| compound | symmetry | case | measured | method | remark | result |
|---|---|---|---|---|---|---|
| Cu3AsSe4 | No. 7 | - | Cu3AsSe4 (I-42m): band gap = 0.88 eV (298 K) | r²SCAN | - | theoretical electronic band gap 0.00 eV |
| HgPbCs2Cl6 | No. 225 | uniaxial [111] strain of -3.6%, laterally clamped | - | GGA-PBEsol | doubtful | m_e* 0.26 m_e |
| Ti2FeSi2 | No. 127 | +1.5% biaxial strain in (100), no Poisson relaxation | - | PBEsol+DMFT | - | largest long-lived d-shell local moment in the paramagnetic state 0.760 μB; maximum short-time (τ = 0) d-shell moment 1.835 μB; quasi-particle mass in units of the bare band mass 1.940 |
| Rh4Ru | R-3m | on the lattice of Rh4Ni | - | HSEsol | - | N(E) within ~0.2 eV of E_F 0.831 states/eV per atom |
| ThCs2I6 | No. 225 | - | - | GGA-PBEsol | - | formation energy from the elements -1.62 eV per atom |
| TiBrI2 | No. 40 | +1% [010] uniaxial strain | - | r2SCAN+D3(BJ) | - | volume 34.6 Å3/atom |
| Zn6Pb2Se4Te3S | No. 42 | - | - | PET-OMat-S (machine-learned potential) | - | wavenumber of the lowest-lying optical phonon at the Brillouin zone centre (negative if imaginary) 23.06 1/cm |
| K2SnAs2 | Ibam | -0.8% uniaxial strain along [010] | - | HSE | - | theoretical electronic band gap 1.64 eV |
| TaZr5 | No. 189 | - | - | GGA-PBEsol | - | N(E) within ~0.2 eV of E_F 1.345 states/eV per atom |
| TiZr3O8 | No. 215 | - | - | HSE | - | volume 10.8 Å3/atom |
| orthorhombic calcium titanate | - | - | volume = 11.17 Å³/atom (diffraction) | HSE | - | volume 11.1 Å3/atom |
| B5AlN4As2 | R3 | - | - | RPA@r2SCAN | - | formation energy from the elements -0.41 eV per atom |
| ZnNi3La2Sb4 | No. 115 | - | - | GGA-PBEsol | - | volume 20.4 Å3/atom |
| HgRbBr3 | No. 221 | - | - | GGA-PBEsol | - | N(E) within ~0.2 eV of E_F 0.176 states/eV per atom |
| ZnCdTe2 | No. 160 | (0001) plane strained biaxially by -2% | - | bond-order (force field) | - | wavenumber of the lowest-lying optical phonon at the Brillouin zone centre (negative if imaginary) 61.21 1/cm |
| Cs2TlCl5 | I4mm | - | - | HLE16 | - | m_e* 1.33 m_e |
| Sn2VTiS8 | No. 164 | (0001) plane strained biaxially by -3.6% | - | r2SCAN+D3(BJ) | - | magnetization M 0.08 μ_B/atom |
| C14H4I6N4 | No. 2 | - | - | r2SCAN+D3(BJ) | - | mass density 3.143 g/cm3; mean nearest-neighbour distance 1.460 Å; a 7.282 Å; c-axis length 9.730 Å; average distance from the I site to its first coordination shell 2.170 Å |
| Al3NiY | No. 62 | +1.5% [010] uniaxial strain | - | r²SCAN | - | maximum first-shell bond length around yttrium 3.326 Å; mean transverse strain ε_trans -0.329 % |
| Nb3TaO8F4 | No. 25 | - | - | HSE | - | theoretical E_g (direct) 3.476 eV |
| CuAg9 | No. 47 | - | - | GFN1-xTB (tight binding) | - | VRH shear modulus G 19.00 GPa; polycrystalline Young's modulus (Hill) 53.90 GPa; isotropic Poisson ratio (VRH) 0.418; isotropic aggregate V_P 3.812 km s⁻¹; polycrystalline transverse sound velocity 1.430 km s⁻¹; θ_D from elastic constants 182.7 K |
| Rb5RhSeO2 | P4/mmm | - | - | DFT-LDA | - | largest atomic spin magnetic moment 1.260 μB |
| Ni2TiHfSi2 | No. 160 | (0001) plane strained biaxially by -1.5% | - | DD-r2SCANH | - | theoretical electronic band gap 0.97 eV |
| Ga2Al3NP4 | R3m | - | - | GW (G0W0@HSE06) | - | theoretical E_g (direct) 1.428 eV |